{"formula": "KLiMoO4", "sg": "Cm", "xc": "MACE-MPA-0 (machine-learned potential)", "remark": "without LO-TO splitting", "highest optical phonon frequency at Γ [cm^-1]": 881}
{"formula": "Lu2GaAlO6", "sg": "R3", "xc": "GGA-PBEsol", "average volume per atom [Å³/atom]": 11.2}
{"formula": "PtNiSi2", "sg": "Pmn2_1", "case": "uniaxially strained by +2.4% along [100]", "xc": "GGA-PBEsol", "electronic DOS in a window of about ±0.2 eV centered on the Fermi energy [states/eV per atom]": 0.258, "E_strained − E_unstrained [meV atom⁻¹]": 3.482, "σ (uniaxial, tension positive) [GPa]": 3.613}
{"formula": "Ba2HfPbO6", "sg": "P4/mmm", "xc": "GGA-PBEsol", "calculated energy band gap [eV]": 0.46}
{"formula": "HfSi3C2Ge2", "sg": "P3m1", "case": "at 6 GPa", "xc": "rev-vdW-DF2", "electronic DOS in a window of about ±0.2 eV centered on the Fermi energy [states/eV per atom]": 0.452}
{"formula": "TaRu3N4", "sg": "P-3m1", "case": "in the TaMo3N4 lattice", "xc": "WC", "electronic DOS in a window of about ±0.2 eV centered on the Fermi energy [states/eV per atom]": 0.860}
{"formula": "SnS2", "case": "nanosheet", "xc": "HSE", "VBM depth below vacuum [eV]": 7.34}
{"formula": "L10 PdPt", "sg": "P4/mmm", "xc": "BLYP", "remark": "without LO-TO splitting", "highest optical phonon frequency at Γ [cm^-1]": 172}
{"formula": "LaMnFeGe2", "sg": "I-4m2", "case": "+3% uniaxial strain along [110]", "xc": "MACE-MPA-0 (machine-learned potential)", "average volume per atom [Å³/atom]": 18.4}
{"formula": "Ba2PbZr3O9", "sg": "P4/mmm", "xc": "LDA", "calculated energy band gap [eV]": 3.18}
{"formula": "CdCl2", "sg": "P6_3mc", "case": "in the CdBr2 lattice", "xc": "PBE+D3(BJ)", "calculated Eg (direct) [eV]": 3.523, "experiment": "unstrained CdCl2 (R-3m): band gap = 6.4 eV (single crystal, near-normal-incidence reflectance)"}
{"formula": "ordered InCl0.5I0.5", "sg": "Amm2", "case": "uniaxially strained by -1.5% along [010]", "xc": "rev-vdW-DF2", "directionally averaged hole effective mass (harmonic mean) [m_0]": 0.329, "E_strained − E_unstrained [meV atom⁻¹]": 0.321, "σ (uniaxial, tension positive) [GPa]": -0.185}